{"formula": "orthorhombic LaY(BO3)2", "sg": "No. 26", "xc": "PBEsol ΔSCF, scaled to measurement", "estimated E_abs (Ce³⁺, lowest 4f→5d) [eV]": 4.22}
{"formula": "tetragonal LiAl2AsS2", "sg": "No. 119", "case": "substitutional germanium on the arsenic site", "xc": "the study of a defect (r2SCAN+rVV10, along one configuration coordinate)", "full width at half maximum of the defect emission at 300 K [eV]": 0.39, "Huang–Rhys parameter S of the defect center": 9.5}
{"formula": "tetragonal Li2CdTiTe4", "sg": "No. 121", "xc": "r2SCAN+rVV10", "shear modulus [GPa]": 8, "modulus of elasticity [GPa]": 21}
{"formula": "triclinic Bi30MoSbSe40S8", "sg": "No. 1", "xc": "r2SCAN+rVV10", "average volume per atom [Å³/atom]": 29.6}